Computed values

Ag$_{2}$NiSn intermetallic, (100) slab, about 9 Å thick (on the ordered crystal's own axes) by DFT (PBE) => computed E$_{gap}$ 0.00 eV
ThRhGa intermetallic (space group P$\bar{6}$2m) by DFT-LDA => computed E$_{gap}$ 0.00 eV
Y2O2Te (space group I4/mmm), (100) surface, 9.7 Å film by r2SCAN meta-GGA => computed E$_{gap}$ 0.00 eV
WSSe (space group P-3m1), sheet, 1 layer by optB88-vdW => computed E$_{gap}$ 1.79 eV; vs experiment: WSSe (P3m1): optical gap = 1.9 eV (film, 1 layer, 0 K, photoluminescence)
ZrGeO4 (space group I41/a), (001) surface, 5.3 Å film by HSE06@PBE => computed E$_{gap}$ 5.56 eV
GaSbSe2Te (space group R3m), sheet, 3 layers by PBE+D3(BJ) => computed E$_{gap}$ 0.00 eV
cubic NiP2 (space group Pa-3), (001) surface, 13.5 Å film by r2SCAN meta-GGA (remark: doubtful: so small a gap may close between the k-points) => computed E$_{gap}$ 0.04 eV; vs experiment: bulk NiP2 (C2/c): optical gap = 0.73 eV (300 K, direct)
TaNbAl$_{6}$ intermetallic (space group C2/m) by optB88-vdW => computed E$_{gap}$ 0.00 eV
CoNiAl$_{2}$ intermetallic (space group P4/mmm), (110) facet, 6.0 Å film by DFT (PBEsol) => computed E$_{gap}$ 0.00 eV
scandium cadmium indium oxide (ScCdInO$_{4}$) (space group R3m), (11$\bar{2}$0) facet, 6.8 Å film by PBE0+D3(BJ)-ATM => computed E$_{gap}$ 3.88 eV
(11$\bar{2}$0) Cd$_{3}$SeTe$_{2}$ surface (space group P3m1), 4.5 Å film by PW91 => computed E$_{gap}$ 1.98 eV
3C-GeC by GW (G0W0 from PBE) => computed E$_{gap}$ 2.23 eV
magnesium cadmium zinc oxide (Mg$_{2}$CdZn$_{3}$O$_{6}$) (space group R3) by HSE06 hybrid DFT => computed E$_{gap}$ 2.93 eV
Nb$_{3}$Ga$_{2}$ intermetallic (space group P4/mbm), (100) facet, 6.9 Å film by DFT (PBEsol) => computed E$_{gap}$ 0.00 eV
barium hafnium oxide (Ba$_{2}$HfO$_{4}$) (space group I4/mmm), (001) facet, 20.4 Å film by PW91 => computed E$_{gap}$ 2.74 eV
Bi$_{3}$SbTeSe$_{5}$, 2D sheet by DFT (PBE) => computed E$_{gap}$ 0.75 eV
magnesium oxide (MgO), (001) facet, 6.3 Å film by r2SCAN meta-GGA => computed E$_{gap}$ 4.15 eV; vs experiment: bulk MgO (Fm-3m): band gap = 7.8 eV
niobium vanadium nitride (Nb$_{3}$VN$_{4}$) (space group P$\bar{6}$m2), (11$\bar{2}$0) facet, 7.3 Å film by r2SCAN meta-GGA => computed E$_{gap}$ 0.00 eV
scandium germanide (ScGe) (space group Cmcm), (010) facet, 10.0 Å film by DFT (PBE) => computed E$_{gap}$ 0.00 eV
SnZr$_{2}$GeO$_{8}$ (space group I$\bar{4}$2m) by PBEsol0 => computed E$_{gap}$ 4.44 eV
Mg4S2SeTe (space group P3m1), (11-20) surface, 4.2 Å film by HSE06 hybrid DFT => computed E$_{gap}$ 3.95 eV
tetragonal SnBaF4, 2D form, layer count 2 by PBEsol+D3(BJ) => computed E$_{gap}$ 3.24 eV
scandium aluminum nitride (ScAlN$_{2}$) (space group P4/mmm), (110) facet, 4.3 Å film by HSEsol => computed E$_{gap}$ 2.08 eV
(11$\bar{2}$0) Al$_{3}$PAs$_{2}$ surface (space group P3m1), 7.9 Å film by HSEsol => computed E$_{gap}$ 1.91 eV
In$_{2}$O$_{2}$ClBr (space group Pmm2) by DFT-LDA => computed E$_{gap}$ 2.03 eV
silver bismuth sulfide (AgBiS$_{2}$) (space group R$\bar{3}$m), (11$\bar{2}$0) facet, 6.2 Å film by DFT (PBEsol) => computed E$_{gap}$ 0.68 eV; vs experiment: bulk AgBiS2 (cubic distorted rocksalt, Fm-3m): optical gap = 0.9 eV (bulk)
gallium arsenide (GaAs) by WC (remark: doubtful: the gap is so narrow that the bands may be crossed or inverted) => computed E$_{gap}$ 0.04 eV; vs experiment: band gap = 1.42 eV (cubic, direct)
BiSbSeTe$_{2}$, 2D sheet by r2SCAN meta-GGA => computed E$_{gap}$ 0.92 eV
gallium aluminum arsenide (GaAl$_{2}$As$_{3}$) (space group P3m1), (11$\bar{2}$0) facet, 10.0 Å film by r2SCAN+D4 => computed E$_{gap}$ 1.04 eV
WMo2S6 (space group Cm), sheet, 2 layers by HSE06 hybrid DFT => computed E$_{gap}$ 1.72 eV
(010) Bi$_{2}$Na$_{2}$S$_{3}$Te surface (space group Cm), 6.3 Å film by PBE0@PBE => computed E$_{gap}$ 1.81 eV
GdInN2 (space group R-3m), (11-20) surface, 3.5 Å film by HSE06+D3(BJ) => computed E$_{gap}$ 1.01 eV